Crystal & Space group & System & Method & Remark & Result & measured \\
\hline
MoTaSe$_3$Te & P3m1 & - & PBE+D3(BJ) & - & calculated bandgap 0.0 eV & - \\
Pb2ScNbO6 & Pmm2 & - & SevenNet-l3i5 (machine-learned potential) & - & formation energy -2.2 eV atom⁻¹ & - \\
Na2RbBiI6 & Fm-3m & - & GGA-PBEsol & doubtful & hole effective mass m$_h$* harmonically averaged over directions 1.384 m0 & - \\
α-quartz GeO$_2$ & - & - & PBE0@PBE & - & calculated bandgap 5.8 eV & band gap = 6.6 eV (hexagonal, quartz type) \\
CoFe$_4$ & I4/mmm & - & GGA-PBEsol & - & magnetic moment per atom 2.2 Bohr magnetons per atom & - \\
InAl$_2$Ga$_3$Sb$_6$ & Cm & uniaxial strain ε = -0.8% along [100] & GGA-PBEsol & - & maximum first-shell In–neighbour separation r$_{max}$ 3.326 Å & - \\
orthorhombic perovskite TiBaO$_3$ & - & uniaxial strain ε = -2.4% along [100] & GGA-PBE & - & volume 14 Å³ per atom & unstrained TiBaO3 (Amm2): volume = 12.85 Å³/atom (diffraction) \\
VCoTe4 & Cmmm & - & LDA & - & crystallographic density D$_x$ 7.508 g/cm3; ⟨d$_{NN}$⟩ 2.516 Å; lattice parameter a 8.465 Å; length of lattice vector b 8.667 Å; unit-cell edge length c 3.740 Å; average distance from the Te site to its 3 nearest neighbors 2.550 Å & - \\
AlGaSb$_2$ & Cm & - & GGA-PBEsol & - & crystallographic density D$_x$ 4.879 g/cm3; ⟨d$_{NN}$⟩ 2.653 Å; lattice parameter a 16.11 Å; length of lattice vector b 4.335 Å; unit-cell edge length c 10.34 Å; lattice angle β of the conventional cell 105.9 deg & - \\
YCr4Ge2 & P42/mnm & - & GGA-PBE & - & lattice parameter a 7.222 Å; unit-cell edge length c 4.133 Å & - \\
NbLaPb$_2$O$_6$ & Fm-3m & - & GGA-PBEsol & - & CBM effective mass 0.28 m0 & - \\
In$_2$Cu$_3$Li & P-3m1 & - & GGA-PBE & - & density of states within about 0.4 eV of the Fermi energy 0.375 states/eV per atom & - \\
SiTi & I-4m2 & - & GGA-PBE & - & crystallographic density D$_x$ 3.935 g/cm3; ⟨d$_{NN}$⟩ 2.518 Å; lattice parameter a 4.849 Å; unit-cell edge length c 2.726 Å; average distance from the Ti site to its 6 nearest neighbors 2.588 Å & SiTi (FeB type, Pnma): density = 4.34 g/cm³ \\
InSc$_5$N$_6$ & C2/m & under biaxial strain of +1.6% in the (001) plane & GGA-PBE & - & maximum first-shell N–neighbour separation r$_{max}$ 2.374 Å; out-of-plane strain ε$_⊥$ for the (001) orientation -1.036 % & - \\
Sc2BiO4Cl & P4/mmm & - & GW (G0W0 from PBEsol) & - & calculated minimum direct band gap 3.966 eV & - \\
SiC & R3m & at 9 GPa & GGA-PBE & - & density of states within about 0.2 eV of the Fermi energy 0.141 states/eV per atom & - \\
ZrCu$_2$P$_2$ & P-3m1 & - & LDA & - & density of states within about 0.2 eV of the Fermi energy 0.140 states/eV per atom & - \\
Pb$_2$CGe & P3m1 & external pressure of 4 GPa & rev-vdW-DF2 & - & dilatation ΔV/V -6.706 % & - \\
WHfC$_2$ & P4/mmm & fixed HfTaC$_2$ cell & PBE+SOC & - & density of states within about 0.2 eV of the Fermi energy 0.377 states/eV per atom; average Fermi velocity 7.202 10⁵ m/s & - \\
M'-YTaO4 & P2/c & +1.6% biaxial strain in the (001) plane, other dimensions held & GGA-PBE & - & minimum optical phonon frequency ω$_{min}$ at the Γ point (imaginary modes negative) 84.67 cm-1; orientationally averaged electronic relative permittivity ε$_r$,∞ 4.584; directionally averaged long-wavelength refractive index 2.141 & - \\
Zr$_2$LaKO$_6$ & Amm2 & external pressure of 4 GPa & SevenNet-0+D3(BJ) (machine-learned potential) & - & volume 14 Å³ per atom & - \\
Nb$_4$TaN$_5$ & P-6m2 & under biaxial strain of +1.5% in the (0001) plane & GGA-PBEsol & - & density of states within about 0.2 eV of the Fermi energy 0.115 states/eV per atom; strain energy E$_s$ 11.15 meV/atom; mean in-plane normal stress in the tension-positive convention 11.08 GPa & - \\
AlIn$_5$Sb$_6$ & Immm & - & GGA-PBE & - & density of states within about 0.4 eV of the Fermi energy 0.478 states/eV per atom & - \\
Na$_2$HCl & R-3m & - & revTPSS & doubtful; without LO-TO splitting & highest-frequency Γ mode without LO–TO splitting 390 cm-1 & - \\